Calculated properties

With r2SCAN, we obtain for a LaNaO7Ta2(101) slab (space group Imma, no. 74) a surface energy of 1.3 J/m2. Calculations on a PdS35W18(10-13) slab (space group P3m1, no. 156) with r²SCAN+rVV10 (remark: may be polar) yield a surface energy of 1.1 J/m2. With an estimate of Ce³⁺'s light (r²SCAN+U ΔSCF and a learned potential's force constants), we obtain for Li4Ca3Si2N6 (space group C2/m) an estimated Stokes shift of Ce³⁺ of 0.21 eV and an estimated width of each of Ce³⁺'s two emission bands at 300 K of 191 meV. With r2SCAN, we obtain for an InPt4Sm(111) slab (space group F-43m, no. 216) a surface energy of 1.4 J/m2. Calculations on Zr5Te6 (space group P-3m1) with r²SCAN+rVV10 yield a bulk modulus of 78 GPa. With r2SCAN, we obtain for As2In2Sr (space group P6_3/mmc, no. 194) a density of 5.44 g/cm³, an energy above competing phases of -62 meV/atom and a cohesive energy of 3.27 eV/atom. Calculations on NO2TaTi2 (space group Pm, no. 6) with r2SCAN yield a formation energy of -2.3 eV/atom. With r2SCAN, we obtain for a B6In5O18Os(-211) slab (space group P-1, no. 2) (on: cation) an adsorption energy of CO on a metal or metalloid ion of -3.24 eV, an adsorption energy of H2O on a metal or metalloid ion of -1.54 eV and an adsorption energy of CO on a metal or metalloid ion less that of H2O of -1.70 eV. With r2SCAN, we obtain for Rh2SSe7Ti3 (space group Cm, no. 8) a formation energy of -1.1 eV/atom. With G0W0 with spin-orbit coupling, we obtain for AsBeK (space group P6_3/mmc, no. 194) a computed band gap of 2.2 eV. With r²SCAN+rVV10, we obtain for Se5Sn2Y2 (space group P-3m1, no. 164) a volume of 28 Å³/atom. Calculations on C12F23Hg (space group P-1, no. 2) with rev-vdW-DF2 yield a formation energy of -1.1 eV/atom.